First-principles data

According to PBEsol, rocksalt sodium fluoride (pressurized to 3 GPa) has a bulk modulus of 63 GPa. In experiments on NaF (villiaumite, Fm-3m) at ambient pressure, the bulk modulus is 46.7 GPa (isothermal, static compression).

According to PBEsol, rock-salt CaSe (Fm-3m) (-1% biaxial strain in the (001) plane) has a density of 3.981 g/cm³, a mean distance to the nearest neighbour of 2.904 Å, a shortest distance from Ca to its first shell of neighbours of 2.904 Å, a longest distance from Ca to its first shell of neighbours of 2.943 Å and a strain normal to the (001) plane of 0.324 %. In experiments on unstrained CaSe (Fm-3m), the density is 3.8 g/cm³.

At the PBEsol on HSE06 bands with spin–orbit coupling level, AlB2N2P (P3m1) shows a hole mobility at 300 K (in the basal plane) of 123.0 cm²/(V s), a hole mobility at 300 K (along c) of 1.049 cm²/(V s), a hole mobility at 300 K (in the strained plane, on average) of 123.0 cm²/(V s) and a hole mobility at 300 K (normal to the strained plane) of 1.049 cm²/(V s).

At the r2SCAN+D4 level, KBa3 (Fm-3m) (remark: doubtful: it includes the strain energy of another functional's geometry) shows a formation energy of 0.1 eV/atom.

At the revPBE level, ThCr2Si2-type Ir₂LaSi₂ shows a density of states within about 0.2 eV of the Fermi level of 0.389 states/eV per atom.

According to PBEsol, Ag (Fm-3m) has a density of states within about 0.2 eV of the Fermi level of 0.263 states/eV per atom, a mean Fermi velocity of 14.19 10⁵ m/s, a Drude plasma energy (mean over directions) of 9.207 eV and a resistivity times mean free path, ρλ (mean over directions) of 8.336 10⁻¹⁶ Ω m². Experimentally, it has a plasma energy of 9.2 eV (optical constants).

At the PET-OMAD-S (machine-learned potential) level, chalcopyrite silver gallium selenide (I4̄2d) shows an elastic constant C44 of 15.95 GPa, a Poisson's ratio (Hill average) of 0.378, a longitudinal speed of sound in a polycrystal of 3.664 km/s, a transverse speed of sound in a polycrystal of 1.624 km/s and an elastic Debye temperature of 188.4 K. In experiments on it, the C44 is 21.2 GPa (inelastic neutron scattering) and the Debye temperature is 156 K (chalcopyrite).

At the PBEsol level, hexagonal close-packed technetium shows a resistivity times mean free path, ρλ (in the basal plane) of 5.507 10⁻¹⁶ Ω m² and a resistivity times mean free path, ρλ (along c) of 3.826 10⁻¹⁶ Ω m².

At the PBEsol level, Hf2VTiN4 (I4/mmm) (remark: not the ground state) shows a lowest optical phonon at the zone centre (negative if imaginary) of 130.8 cm⁻¹.

According to rev-vdW-DF2, tetragonal ZnSr₂N₂ (I4/mmm) has a mean electron effective mass of 0.32 m_e.

According to LDA, fluorite calcium fluoride (biaxial ε∥ = +1%, (111) plane) has a mean electron effective mass of 0.55 m_e.

According to WC, hexagonal diamond Si (P63/mmc) (+1.5% shear strain between [1-100] and [11-20]) (remark: without LO-TO splitting) has a highest zone-center phonon frequency of 512 cm-1. When unstrained Si (4-layer polytype, P63/mmc) is measured, the highest zone-centre phonon is 516 cm⁻¹ (powder, Raman at room temperature).

According to PBEsol, Nb2RuCu (I4/mmm) has a bulk modulus of 218 GPa.

According to PBEsol, cubic AlN (aluminum nitride) (F4̄3m) has a volume of 10 Å³/atom. Measurements on AlN (P63mc) find a volume of 10.43 Å³/atom (diffraction).

According to PBEsol, hexagonal MoWC₂ (P6̄m2) has a resistivity times mean free path, ρλ (in the basal plane) of 18.18 10⁻¹⁶ Ω m² and a resistivity times mean free path, ρλ (along c) of 22.65 10⁻¹⁶ Ω m².

According to HSE06@PBE, zinc-blende CdTe (F-43m) has a calculated band gap of 1.5 eV. In experiments on CdTe (F-43m), the band gap is 1.49 eV (zincblende, 298 K, direct).

According to PBE, anatase (titanium dioxide) (biaxial ε∥ = +1%, (001) plane) has a hole mass (harmonic mean over directions) of 1.459 m_e, an energy relative to the unstrained cell of 1.783 meV/atom and a mean in-plane stress, positive in tension of 2.663 GPa. Measurements on unstrained TiO2 (anatase, I41/amd) find a hole mass of 0.8 m_e (298 K).

According to PBEsol, LiYSe2 (R-3m) (remark: without LO-TO splitting) has a highest zone-center phonon frequency of 268 cm-1.

According to LDA, AlB2-type hafnium diboride (P6/mmm) has a volume of 10 Å³/atom. In experiments on HfB2 (P6/mmm), the volume is 9.90 Å³/atom (diffraction).

At the r²SCAN level, tetragonal WTaSi₄ (P4/mmm) (remark: doubtful) shows a Drude plasma energy (along c) of 2.308 eV.

According to PBEsol, cubic InAgAu (F4̄3m) has an elastic constant C44 of 2.03 GPa, a Poisson's ratio (Hill average) of 0.490, a longitudinal speed of sound in a polycrystal of 2.906 km/s, a transverse speed of sound in a polycrystal of 0.408 km/s and an elastic Debye temperature of 49.97 K.

At the PET-OMAD-S (machine-learned potential) level, trigonal ZnMgTe₂ (P3m1) shows an elastic constant C44 of 12.71 GPa, a Poisson's ratio (Hill average) of 0.333, a longitudinal speed of sound in a polycrystal of 3.619 km/s, a transverse speed of sound in a polycrystal of 1.810 km/s and an elastic Debye temperature of 193.3 K.

According to PBEsol, γ-zirconium monohydride (under +0.75% shear between [001] and [100]) has a density of states within about 0.2 eV of the Fermi level of 0.547 states/eV per atom, a mean Fermi velocity of 3.161 10⁵ m/s, a Drude plasma energy (mean over directions) of 4.082 eV, a resistivity times mean free path, ρλ (mean over directions) of 12.54 10⁻¹⁶ Ω m², an energy relative to the unstrained cell of 0.089 meV/atom and a shear stress of 0.319 GPa.

According to PBEsol, cubic AlTi₃B (Pm3̄m) has a volume of 15 Å³/atom.

According to LDA, cubic Na₃K₅S₄ (P4̄3m) has an energy of mixing from Na2S and K2S in the Fm-3m structure of 44.65 meV/atom.

According to r²SCAN, hexagonal Ru₂TaTi (P6̄m2) has a calculated band gap of 0.0 eV.

At the PBEsol level, tetragonal TiYN₂ (P4/mmm) shows a bulk modulus of 214 GPa.

According to PBE, zinc-blende BeSe (F-43m) (-1.5% biaxial strain in the (001) plane) has a calculated band gap of 2.4 eV. When unstrained BeSe (F-43m) is measured, the band gap is 4.2 eV.

According to PW91, TaSi (Pm-3m) has a density of states within about 0.2 eV of the Fermi level of 0.794 states/eV per atom, a Drude plasma energy (mean over directions) of 6.491 eV and a resistivity times mean free path, ρλ (mean over directions) of 6.989 10⁻¹⁶ Ω m².

At the HSE06 level, cubic BAs (F-43m) shows a calculated band gap of 1.9 eV. When it is measured, the band gap is 1.82 eV (cubic (zinc blende), single crystal, 300 K, UV-visible absorption).

At the PBEsol level, marcasite-type FeSe2 (Pnnm) (at 6 GPa) shows a lowest optical phonon at the zone centre (negative if imaginary) of 152.7 cm⁻¹, a mean lattice thermal conductivity at 300 K of 39.02 W/(m K) and a mean lattice thermal conductivity at 300 K with a single isotope of each element of 46.57 W/(m K). Experiment gives FeSe2 (Pnnm) at ambient pressure a thermal conductivity of 7.96 W/(m K) (polycrystal, 99.7% dense, 300 K, less the electrons' part, laser flash).

At the r²SCAN level, NaCl-type lanthanum monosulfide (biaxial ε∥ = -1%, (001) plane) shows a volume of 25 Å³/atom. Experiment gives unstrained LaS (Fm-3m) a volume of 25.08 Å³/atom (diffraction).